Volume: calculated and measured

Cs2UCl6 (P-3m1): calculated: PET-OMat-S (machine-learned potential) 35.54 Å³/atom; r2SCAN 33.12 Å³/atom; PBEsol 31.98 Å³/atom | measured: 32.61 Å³/atom (diffraction)
NaVO3 (Pnma): calculated: a learned potential, on a structure that the potential relaxed and DFT didn't, by a learned potential, on a structure that it relaxed and DFT didn't 13.58 Å³/atom | measured: 13.85 Å³/atom (diffraction)
PtO (P42/mmc): calculated: r2SCAN 12.88 Å³/atom; PBEsol 12.68 Å³/atom; PBE 13.24 Å³/atom | measured: 12.34 Å³/atom (diffraction)
Ni2In-type Mn2Sn (P63/mmc): calculated: revTPSS 15.37 Å³/atom; PBEsol 15.18 Å³/atom; SevenNet-l3i5 (machine-learned potential) 16.11 Å³/atom | measured: 15.48 Å³/atom (diffraction); 15.23 Å³/atom (diffraction)
InLiSn (F-43m): calculated: HSE06 22.73 Å³/atom; PBEsol 22.21 Å³/atom; r2SCAN 22.8 Å³/atom | measured: 24.80 Å³/atom (diffraction)
InBi (P4/nmm): calculated: r2SCAN 31.53 Å³/atom; PBEsol 29.2 Å³/atom; LDA 28.62 Å³/atom | measured: 29.88 Å³/atom (diffraction)
hexagonal Y(OH)3: calculated: HSE06 8.619 Å³/atom; PBEsol 8.372 Å³/atom; LDA 7.966 Å³/atom | measured: 8.59 Å³/atom (diffraction)
C6H9N3S (P-1): calculated: r2SCAN+rVV10 9.27 Å³/atom | measured: 9.90 Å³/atom (140 K, diffraction)